Computed values

wurtzite aluminum nitride, (10-10) slab, 13.5 Å film by PBE -> ionization potential (IP) 5.63 eV [experiment: AlN (P63mc): ionisation energy = 9.5 eV (air-exposed epitaxial film, unchanged after sputter and anneal, synchrotron ARUPS)]
rhombohedral zinc metasilicate (space group R32, #155), point defect Cu_Zn, 1 in 8 by PBEsol -> length of lattice vector a 4.911 Å, lattice parameter c 12.77 Å, average distance from the dopant site to its 3 nearest neighbors 1.965 Å, change in cell volume per atom -0.220 %
orthorhombic ZrTiNbN3 (space group Imm2, #44), (010) slab, 6.6 Å film by PBE -> specific surface energy 1.28 J m⁻²
tetragonal Ta2Co (space group I4/mcm, #140), (101) slab, 3.9 Å film by PET-MAD-S 1.6 (machine-learned potential) -> specific surface energy 2.93 J m⁻²
trigonal Ni2RuAl3 (space group P-3m1, #164) by PBE -> cell volume per atom 12.6 Å³ per atom
rhombohedral ordered PbSe0.5Te0.5 (space group R-3m, #166), (11-20) slab, 9.0 Å film by PBE -> electron affinity 3.74 eV
monoclinic barium carbonate (space group C2/m, #12), point defect B_C, 25% B by PBEsol (remark: doubtful) -> total magnetic moment per cell 1 Bohr magnetons, maximum site-projected spin moment 0.175 Bohr magnetons
tetragonal ordered GaP0.2As0.8 (space group I-4, #82), point defect In_Ga (next to 4 As), 1 in 15 by HSE06@PBE -> calculated largest eigenvalue gap in the neighborhood of the Fermi level 1.652 eV, calculated electronic gap between occupied and empty levels 1.652 eV [experiment: undoped GaP0.2As0.8 (alloy, F-43m): band gap = 1.62 eV (300 K)]
Sn3PbS2Se2, 2D form by PBEsol -> mean nearest-neighbour distance 2.655 Å, geometric thickness (center to center of the outermost atoms) 2.849 Å, length of lattice vector a 8.294 Å, unit cell dimension b 8.560 Å, mean Sn–neighbor distance (3 nearest neighbors) 2.739 Å, mean Pb–neighbor distance (3 nearest neighbors) 2.840 Å
monoclinic Zr2Pt2SiGe3 (space group Pm, #6) by PBE -> cell volume per atom 17.8 Å³ per atom
orthorhombic antimony telluride (space group Immm, #71), (010) slab, 12.5 Å film by LDA (remark: doubtful: it includes the strain energy of another functional's geometry) -> specific surface energy 0.37 J m⁻²
tetragonal PtAl (space group P4/mmm, #123), (110) slab, 9.0 Å film by MACE-MPA-0 (machine-learned potential) -> specific surface energy 0.83 J m⁻²
RuFe, film, in (110) orientation,, about 8 Å thick, with Ni for the outermost Ru by PBE -> magnetic moment 1.93 μB per atom
rhombohedral ordered ZnSe0.5Te0.5 (space group R3m, #160), (11-20) slab, 6.3 Å film by HSE06@PBE -> ionization potential (IP) 6.02 eV
hexagonal Cs6YSc2As3Se3 (space group P-62m, #189) by LDA (remark: doubtful: it includes the strain energy of another functional's geometry) -> ΔHf -0.66 eV atom⁻¹
orthorhombic HfTiNi2Sn2 (space group Pmn2_1, #31) by r2SCAN (remark: doubtful) -> CBM effective mass 0.66 mₑ
α-quartz silica (space group P3_121, #152) by PET-OMAD-S (machine-learned potential) -> cell volume per atom 12.9 Å³ per atom [experiment: volume = 12.56 Å³/atom (diffraction)]
tetragonal Hf3CN2 (space group I4/mmm, #139), (001) slab, 6.9 Å film by PBE -> work function φ 2.28 eV
rhombohedral antimony selenide (space group R-3m, #166), 2D form, 1 layer by r2SCAN+D4 -> electron affinity 4.80 eV [experiment: Sb2Se3 (Pnma): electron affinity = 4.15 eV]
Mg2H2O3 (space group P-3m1), sheet, 3 layers by PBEsol+D3 -> ionization potential (IP) 3.81 eV
BaSiN2 (space group P21/c), C substituting for N (4-fold site), 1 in 16 by MACE-MPA-0 (machine-learned potential) -> ΔE_sub 2.83 eV
monoclinic VSn2S6 (space group C2/m, #12), 2D form, 2 layers by PBE+D3(BJ) -> work function φ 5.94 eV
orthorhombic Ta2W (space group Fmmm, #69), (100) slab, 8.1 Å film by LDA -> work function φ 3.54 eV
monoclinic ordered Ga0.75Al0.25As (space group Cm, #8), (010) slab, 4.1 Å film by PBE -> electron affinity 3.69 eV
tetragonal germanium (space group I4/mmm, #139), (101) slab, 10.3 Å film, hydrogen-capped by HSEsol -> ionization potential (IP) 4.75 eV
tetragonal PZT 50/50 (space group P4mm, #99), point defect F_O (next to 1 Zr), 1 in 24 by PBE (remark: doubtful: the moment doesn't fit the electron count, so bands are partly filled on this k-mesh) -> total magnetic moment per cell 0.704 Bohr magnetons, maximum site-projected spin moment 0.146 Bohr magnetons
trigonal MgCdZnTe3 (space group P3m1, #156), (11-20) slab, 6.8 Å film by PBE0@PBE -> calculated minimum direct energy gap 3.246 eV
L10 IrV, (110) slab, 11.5 Å film by MACE-MPA-0 (machine-learned potential) -> specific surface energy 2.88 J m⁻²
trigonal ordered Sn0.25Si0.25Ge0.5 (space group P3m1, #156) by PBEsol -> length of lattice vector a 4.104 Å, lattice parameter c 6.808 Å
orthorhombic ordered Hf0.5Ti0.5Si2 (space group Amm2, #38), (010) slab, 7.2 Å film by LDA -> density of states within about 0.2 eV of the Fermi energy 0.727 states/eV per atom
tetragonal ordered Mg0.5Cd0.5Se (space group I-42d, #122), (110) slab, 17.0 Å film by PBE -> electron affinity 4.20 eV
orthorhombic manganese sulfide (space group Cmc2_1, #36), point defect Se_S, 1 in 16 by r2SCAN+rVV10 -> total magnetic moment per cell 0.000 Bohr magnetons, maximum site-projected spin moment 4.090 Bohr magnetons